Benchmark for Cr2As (P4/nmm)

Lattice constant a: calculated: DFT (LDA) 3.453 Å | lab: 3.61 Å (tetragonal); 3.62 Å (tetragonal); 3.6 Å (Cu2Sb type); 3.592 Å (diffraction)
Volume: calculated: DFT (LDA) 12.29 Å³/atom; DFT-r2SCAN 15.58 Å³/atom; r2SCAN+rVV10 15.31 Å³/atom; DFT-PBE 13.43 Å³/atom; MACE-MPA-0 (machine-learned potential) 13.15 Å³/atom; PET-OMat-S (machine-learned potential) 13.35 Å³/atom | lab: 13.64 Å³/atom (diffraction)
Density: calculated: DFT (LDA) 8.026 g/cm³; DFT-PBE 7.37 g/cm³; DFT-r2SCAN 6.36 g/cm³; r2SCAN+rVV10 6.47 g/cm³ | lab: 7.04 g/cm³